Calculated properties

compound & symmetry & system & functional & remark & result & measured \\
\hline
ordered AlSe$_{0.5}$S$_{0.5}$ & P$\bar{6}$m2, hexagonal & - & LDA & - & mean atomic volume 22.3 Å^3/atom & - \\
Nb2MoRu9 & P4/mmm & at 6 GPa & TPSS & - & electronic density of states near the Fermi level (within about 0.4 eV) 1.002 states/eV per atom & - \\
GeSi$_{2}$N$_{4}$ & R3m, rhombohedral & +3% uniaxial strain along [0001] & GGA-PBE & - & ε$_{s}$ 14.5 & - \\
Sc$_{4}$AlInN$_{6}$ & C2, monoclinic & - & LDA & - & calculated energy band gap 0.96 eV & - \\
InGaP2 & Pmn21 & - & HSE06@PBE & - & calculated E$_{g}$^dir 1.837 eV & InGaP2 (alloy, F-43m): band gap 1.9 eV (295 K) \\
CoAgCu$_{6}$ & P4/mmm, tetragonal & - & EAM (force field) & - & K$_{0}$ 115 GPa & - \\
ordered Sc$_{0.75}$In$_{0.25}$N & Cmmm, orthorhombic & +2% uniaxial strain along [001] & GW (G0W0@PBE) & - & calculated energy band gap 1.65 eV & - \\
AlCl3 & C2/m & -1.2% biaxial strain in the (001) plane & PBE+D3(BJ) & - & ε$_{s}$ 5.5 & - \\
VW$_{3}$ & Cmmm, orthorhombic & - & AM05 & - & calculated energy band gap 0.00 eV & - \\
Pb$_{3}$ZnSe$_{4}$ & R$\bar{3}$m, rhombohedral & - & GFN1-xTB (tight binding) & - & K$_{0}$ 76 GPa & - \\
LiCuTi4S8 & F-43m & -2% uniaxial strain along [111] & GGA-PBEsol & doubtful & electronic density of states near the Fermi level (within about 0.4 eV) 0.484 states/eV per atom & - \\
W2S3Se & Cm & +2% biaxial strain in the (100) plane & PBE0 & - & calculated E$_{g}$^dir 2.740 eV & - \\
zincospiroffite (Zn$_{2}$Te$_{3}$O$_{8}$) & - & - & GGA-PBEsol & - & shortest Zn–neighbor distance in the first coordination shell 2.010 Å; longest Zn bond length in the first coordination shell 2.154 Å & - \\
Cu3Sn & P-6m2 & - & RPBE & - & formation enthalpy 0.30 eV atom⁻¹ & Cu3Sn (orthorhombic Cu3Ti type, Pmmn): formation enthalpy -32.8 kJ/mol \\
Na$_{2}$BiSbTe$_{4}$ & C2/m, monoclinic & - & PET-OMat-S (machine-learned potential) & - & mean atomic volume 33.1 Å^3/atom & - \\
AlB$_{3}$As$_{4}$ & P$\bar{6}$m2, hexagonal & - & r²SCAN & - & calculated energy band gap 0.54 eV & - \\
Ti$_{2}$VCN$_{2}$ & P$\bar{3}$m1, trigonal & - & SevenNet-0 (machine-learned potential) & - & elastic stiffness c44 106.5 GPa; Poisson's ratio from the Hill-averaged bulk and shear moduli 0.342; longitudinal sound velocity v$_{l}$ (polycrystalline) 8.834 km/s; speed of sound (shear waves, polycrystal) 4.334 km/s; Debye temperature derived from elastic moduli 681.0 K & - \\
Sc$_{2}$BiFeO$_{6}$ & Cm, monoclinic & -1% biaxial strain in the (001) plane & GGA-PBEsol & - & net magnetic moment μ 0.50 μB per atom & - \\
SiO$_{2}$ & C2, monoclinic & -0.75% biaxial strain in the (001) plane & GGA-PBE & doubtful & hole conductivity effective mass (directional harmonic mean) 4.746 m₀ & - \\
Ti$_{4}$CoAl$_{7}$ & Imm2, orthorhombic & - & EAM (force field) & - & lowest Γ-point phonon frequency excluding acoustic modes (imaginary reported as negative) 71.27 cm⁻¹ & - \\
BaAuBi & P6$_{3}$/mmc, hexagonal & - & MACE-MPA-0 (machine-learned potential) & - & K$_{0}$ 36 GPa & - \\
Sn2HgSeTe2 & P3m1 & - & PET-OMat-S (machine-learned potential) & - & lowest Γ-point phonon frequency excluding acoustic modes (imaginary reported as negative) 34.94 cm⁻¹ & - \\
ordered In$_{0.5}$Al$_{0.5}$Bi & R$\bar{3}$m, rhombohedral & +3% uniaxial strain along [0001], other dimensions held & GGA-PBE & - & mean nearest-neighbour (NN) spacing 3.047 Å; shortest Al–neighbor distance in the first coordination shell 2.970 Å; longest Al bond length in the first coordination shell 2.970 Å & - \\
SnMoS$_{4}$ & Cm, monoclinic & - & LDA & - & mean atomic volume 18.9 Å^3/atom & - \\
Al$_{3}$P$_{2}$As & P3m1, trigonal & -2.4% uniaxial strain along [0001] & HSE06@PBE & - & calculated E$_{g}$^dir 3.036 eV & - \\
CaHgCl$_{3}$ & R3c, rhombohedral & - & GGA-PBEsol & - & formation enthalpy -1.51 eV atom⁻¹ & - \\
SnGeSi$_{4}$N$_{8}$ & Pm, monoclinic & - & GGA-PBE & - & lattice parameter a 7.946 Å; unit cell dimension b 3.039 Å; lattice constant c 7.974 Å; ρ 4.134 g cm⁻³; mean nearest-neighbour (NN) spacing 1.778 Å; angle β between the conventional lattice vectors a and c 119.8 ° & - \\
Pb$_{2}$SbTaO$_{6}$ & Amm2, orthorhombic & - & GGA-PBE & - & formation enthalpy -1.71 eV atom⁻¹ & - \\
Al$_{4}$As$_{3}$PO$_{16}$ & I$\bar{4}$, tetragonal & -1.5% uniaxial strain along [001] & HSE06@PBE & - & calculated E$_{g}$^dir 6.329 eV & - \\
CoNiSi2 & P21 & +2% uniaxial strain along [001] & GGA-PBE & - & electronic density of states near the Fermi level (within about 0.2 eV) 0.412 states/eV per atom; energy relative to the unstrained structure 2.529 meV/atom; uniaxial stress (tension positive) 3.722 GPa & - \\
TiMoN$_{2}$ & P$\bar{3}$m1, trigonal & - & LDA & - & elastic stiffness c33 842.8 GPa; elastic stiffness c44 289.5 GPa; Poisson's ratio from the Hill-averaged bulk and shear moduli 0.227; longitudinal sound velocity v$_{l}$ (polycrystalline) 9.497 km/s; speed of sound (shear waves, polycrystal) 5.642 km/s; Debye temperature derived from elastic moduli 878.8 K & - \\
WMoS2Se2 & P-6m2 & +1% uniaxial strain along [1-100], other dimensions held & HSE06@PBE & - & calculated E$_{g}$^dir 1.027 eV & WMoS2Se2 (alloy, P63/mmc): optical gap 1.74 eV (nanostructure, UV-Vis absorbance) \\